Computed values

With PBEsol, we obtain for CMnO3 [R-3c] (at 5 GPa) a lowest zone-center optical phonon frequency (negative if imaginary) of 140.4 1/cm.

With PBEsol, we obtain for GeO4Te [Cmmm] (at 5 GPa) a lattice constant a of 6.704 Å, a unit cell dimension b of 6.727 Å, a lattice parameter c of 3.075 Å, a crystal density of 6.328 g/cm³, an average nearest-neighbor distance of 1.946 Å and a shortest bond length from Ge to its first coordination sphere of 1.881 Å.

With PBE, we obtain for BiGaAl2Sb4 (bismuth gallium aluminum antimonide) [P-4m2] (on the lattice of InGaAl2Sb4) a second-order elastic constant C11 of 76.94 GPa, a second-order elastic constant C12 of 34.14 GPa, a second-order elastic constant C13 of 48.50 GPa, a second-order elastic constant C33 of 69.48 GPa and a second-order elastic constant C44 of -313.5 GPa.

Calculations on RbLaS2 [R-3m] (+2% biaxial strain in the (0001) plane) with WC yield a volume per atom of 30.4 Å3/atom. As measured, unstrained RbLaS2 (R-3m) has a volume of 30.54 Å³/atom (293 K, diffraction).

Calculations on Cd2SSe [P-4m2] with PBE (remark: doubtful) yield a static relative permittivity of 11.4.

Calculations on Cu3Cd3P4 (copper cadmium phosphide) [P-43m] with PET-OMAD-S (machine-learned potential) yield a G_H of 7.67 GPa, an E_VRH of 22.35 GPa, a second-order elastic constant C11 of 106.5 GPa, a second-order elastic constant C12 of 74.74 GPa and a second-order elastic constant C44 of 4.49 GPa.

Calculations on SSeZn2 [P-4m2] (+2% biaxial strain in the (001) plane) with PBEsol yield a strain energy E_s of 4.302 meV per atom and an average of the two in-plane principal stresses (tension taken as positive) of 1.655 GPa.

With MACE-MPA-0+D3(BJ) (machine-learned potential), we obtain for ZrTi5N4O6 [Cm] (-0.5% biaxial strain in the (001) plane) a strain energy E_s of 0.655 meV per atom and an average of the two in-plane principal stresses (tension taken as positive) of -1.755 GPa.

Calculations on PbCdSe2 (lead cadmium selenide) [R3m] with PBEsol yield a calculated energy band gap of 1.02 eV.

Calculations on CSi [P3m1] with PBEsol yield a crystal density of 3.153 g/cm³, an average nearest-neighbor distance of 1.792 Å, a lattice constant a of 2.751 Å, a lattice parameter c of 19.33 Å and an average distance from the C site to its 4 nearest neighbors of 1.723 Å. As measured, CSi (α (6H), P63mc) has a density of 3.2 g/cm³.

With PBEsol, we obtain for RuCo [P3m1] a volume per atom of 11.9 Å3/atom.

With r2SCAN+rVV10, we obtain for the Ag-Pd-Sn compound Ag2PdSn [Pm] a mean density of states in a window of roughly ±0.2 eV centred on E_F of 0.347 states/eV per atom.